crystal  space group  system  theory  volume [Å³/atom]  experiment
Ta2WCN2  Pm  -  GGA-PBEsol  11.1  -
HgZnSSe  P3m1, No. 156  under biaxial strain of +3% in the (0001) plane  r²SCAN  25.1  -
BaTiP2  R-3m  -  vdW-DF-C09  22.1  -
Cs$_{2}$PdH$_{4}$  P4$_{2}$/mnm, No. 136  -  LDA  21.8  -
In$_{2}$GaN$_{3}$  P$\bar{3}$m1, No. 164  pressure: 10 GPa  GFN1-xTB (tight binding)  12.2  -
rhombohedral Sb  -  -  r2SCAN-L  32.3  volume = 30.21 Å³/atom (299 K, diffraction)
TiAs  P$\bar{6}$m2, No. 187  -  MACE-MPA-0 (machine-learned potential)  17.3  -
BeZn$_{2}$S$_{3}$  P3m1, No. 156  pressure: 1 GPa  HSE  17.8  -
BiSBr  P2$_{1}$/m, No. 11  under biaxial strain of -1.6% in the (100) plane  r2SCAN+D3(BJ)  30.2  unstrained BiSBr (Pnma): volume = 26.00 Å³/atom (diffraction)
SnPb3Te4  Pm-3m  -  GGA-PBEsol  32.8  -
K$_{2}$SrMgBi$_{2}$  P$\bar{4}$m2, No. 115  -  LDA  36.4  -
Ca$_{2}$Rh  Fm$\bar{3}$m, No. 225  -  mBEEF  28.4  -
CrB-type NbB  Cmcm, No. 63  -  r2SCAN+SOC  11.4  volume = 11.39 Å³/atom (diffraction)
MgYAl$_{4}$  P$\bar{3}$m1, No. 164  -  PET-OMat-S (machine-learned potential)  19.5  -
Na$_{2}$GaAlO$_{4}$  I$\bar{4}$, No. 82  -  PET-MAD-S 1.6 (machine-learned potential)  12.5  -
NiB$_{4}$  R$\bar{3}$m, No. 166  -  GGA-PBEsol  7.2  -
Bi$_{4}$O$_{7}$  P$\bar{1}$, No. 2  under biaxial strain of -1% in the (001) plane  r²SCAN  15.4  unstrained Bi4O7 (P-1): volume = 15.47 Å³/atom (diffraction)
Sc$_{2}$NiAs  Amm2, No. 38  under biaxial strain of -3% in the (001) plane  HSE  17.0  -
GeSi$_{7}$C$_{2}$  R3m, No. 160  pressure: 6 GPa  r²SCAN  15.6  -
Pb$_{4}$ZnS$_{3}$Se$_{2}$  I4mm, No. 107  -  HSE  26.4  -
ZrHgSe$_{2}$  R3m, No. 160  -  r2SCANh  29.1  -
anticotunnite Li$_{2}$O  -  -  PET-MAD-S 1.6 (machine-learned potential)  7.6  Li2O (Fm-3m): volume = 8.22 Å³/atom (diffraction)
FePd2Cu  P4/mmm  -0.75% uniaxial strain along [001]  r2SCAN+rVV10  13.3  -
B20 PdGa  -  -  HSE  14.8  volume = 14.68 Å³/atom (295 K, diffraction)
BaSr$_{5}$Si$_{2}$O$_{10}$  Fmm2, No. 42  under biaxial strain of -2.4% in the (001) plane  GGA-PBEsol  14.1  -
VHfCN  I-4m2  -  MACE-MPA-0 (machine-learned potential)  10.7  -
Ta$_{4}$PdPt$_{5}$  Amm2, No. 38  -  vdW-DF2  17.8  -
NbPtSi$_{2}$  P4/nmm, No. 129  -  HSE12s  15.0  -
NbFe$_{4}$Pd  F$\bar{4}$3m, No. 216  -  MACE-MPA-0 (machine-learned potential)  13.2  -
SnZn4Te5  P3m1  -  r2SCAN+rVV10  30.8  -
NaTaOCl$_{4}$  C2, No. 5  under biaxial strain of -1.6% in the (100) plane  MACE-MPA-0+D3(BJ) (machine-learned potential)  22.2  -
TaW2N3  P31m  -  vdW-DF2  13.1  -